{"formula": "AgAsO3", "sg": "P-1", "lab value": "AgAsO3 (Pca21): volume = 13.57 Å³/atom (diffraction)", "xc": "r2SCAN+rVV10", "volume [Å³ per atom]": 14}
{"formula": "intermetallic ZrFeIr", "sg": "Imma", "xc": "r2SCAN meta-GGA", "volume [Å³ per atom]": 16}
{"formula": "hafnium tantalum nitride HfTaN", "sg": "P3m1", "xc": "r2SCAN meta-GGA", "volume [Å³ per atom]": 14}
{"formula": "Heusler Pd2TiSn", "sg": "Fm-3m", "xc": "r2SCAN meta-GGA", "volume [Å³ per atom]": 17}
{"formula": "scandium chromium germanide ScCrGe2", "sg": "Pbam", "xc": "r2SCAN+rVV10", "volume [Å³ per atom]": 17}
{"formula": "intermetallic RuPt8Ga7Sn8", "sg": "F-43m", "xc": "r2SCAN meta-GGA", "volume [Å³ per atom]": 20}
{"formula": "weberite-type cadmium pyroantimonate", "xc": "HSE06 hybrid DFT", "volume [Å³ per atom]": 12}
{"formula": "intermetallic Sc31ZrAg32", "sg": "Im-3m", "xc": "r2SCAN meta-GGA", "volume [Å³ per atom]": 20}
{"formula": "w-aluminum nitride", "lab value": "volume = 10.43 Å³/atom (diffraction)", "xc": "r2SCAN+rVV10", "volume [Å³ per atom]": 10}
{"formula": "indium ruthenium vanadium oxide In12RuV3O28", "sg": "Cm", "xc": "r2SCAN meta-GGA", "volume [Å³ per atom]": 12}
{"formula": "intermetallic SrAg2", "sg": "Imma", "lab value": "volume = 25.57 Å³/atom (diffraction)", "xc": "DFT (PBEsol)", "volume [Å³ per atom]": 25}
{"formula": "BaCu5P3", "sg": "Cmcm", "xc": "r2SCAN meta-GGA", "volume [Å³ per atom]": 16}
{"formula": "ZrGeTe", "sg": "P4/nmm", "lab value": "volume = 21.42 Å³/atom (diffraction)", "xc": "DFT (PBEsol)", "volume [Å³ per atom]": 21}
{"formula": "AuInBi", "sg": "R-3m", "xc": "r2SCAN+rVV10", "volume [Å³ per atom]": 26}
{"formula": "ZnBeSi2N4", "sg": "I-4", "xc": "r2SCAN+rVV10", "volume [Å³ per atom]": 9}
{"formula": "intermetallic SmCoGa4", "sg": "Cmcm", "lab value": "volume = 17.32 Å³/atom (293 K, diffraction)", "xc": "r2SCAN meta-GGA", "volume [Å³ per atom]": 17}